First-principles data

r²SCAN+rVV10 gives CIPS (copper indium phosphorus sulfide) a lattice contribution to the thermal conductivity along a at 300 K (Boltzmann transport, r2SCAN functional) of 3.80 W/mK, a lattice contribution to the thermal conductivity along b at 300 K (Boltzmann transport, r2SCAN meta-GGA) of 3.75 W/mK, a κL,c(300 K) from DFT (r2SCAN) + phonon BTE of 0.63 W/mK, a Λ50 at 300 K (phonon BTE, r2SCAN) of 59.0 nm, an average lattice thermal conductivity κL at 300 K without isotope scattering (Boltzmann transport equation, r2SCAN) of 2.71 W/mK and a 4ph scattering rate Γ_4ph normalised by the total rate for heat-carrying modes at 300 K (BTE with r2SCAN force constants) of 14.6 %.

r²SCAN gives La3MnFeS7(10-10) (P63) a γ_surf of 0.77 J m⁻².

r²SCAN predicts that the (11-20) surface of Hf9Re4As (P63/mmc) has a vacuum work function of 3.35 eV.

time-dependent LDA gives cubic boron monophosphide a main peak position of the TDDFT energy-loss function of 23.1 eV.

r²SCAN predicts that HgGa4As4S (Cm) has a bulk elastic modulus of 68 GPa.

r²SCAN+rVV10 predicts that LaGeBi (Cmcm) has a modulus of rigidity of 41 GPa and an E of 101 GPa.

perturbation theory (r²SCAN) predicts that ZnSeO3·H2O (P21/c) has a high-frequency dielectric constant ε∞ used in the AMSET calculation of 3.0.

Measurements on Rb2Te3 (Pnma) find a volume of 40.83 Å³/atom (diffraction). r²SCAN+rVV10 predicts that Rb2Te3 (Pnma) has a volume per atom of 40.0 Å^3/atom.

r²SCAN+rVV10 gives Ruddlesden-Popper Ca3Ti2O7(100) a γ_surf of 1.08 J m⁻².

r²SCAN predicts that NiIrB (P21/m) has a volume per atom of 10.7 Å^3/atom.

r²SCAN gives RbLiCdSe2 (I-4m2) a formation energy of -1.22 eV per atom.

r²SCANh gives NdBi3O6 (R3) a formation energy of -1.79 eV per atom.

HSE06 gives CuAlSeS (I212121) a lattice thermal conductivity along the a axis at 300 K from the Boltzmann transport equation with HSE06 of 4.99 W/mK, a HSE06 phonon thermal conductivity in the b direction at 300 K from Boltzmann transport theory of 4.63 W/mK, a lattice thermal cond. κ_latt ∥ c (T = 300 K, HSE06, Boltzmann eq.) of 5.09 W/mK, a MFP below which phonons contribute 50% of κ_lat at 300 K (HSE06, BTE) of 141.2 nm, a mean lattice contribution to the thermal conductivity at 300 K with all elements monoisotopic (Boltzmann equation, HSE06) of 4.94 W/mK and a four-phonon scattering fraction for heat-carrying phonons at 300 K (BTE, HSE06) of 14.0 %.

r²SCAN+rVV10 predicts that HgZn4Se5(11-20) (R3m) has an E_vac − E_VBM of 5.76 eV.

r²SCAN+rVV10 gives barium superoxide(130) (C2/c) a vacuum work function of 4.21 eV.

r²SCAN predicts that CaPtGe2 (Immm) has a net magnetization of 0.00 μB/atom.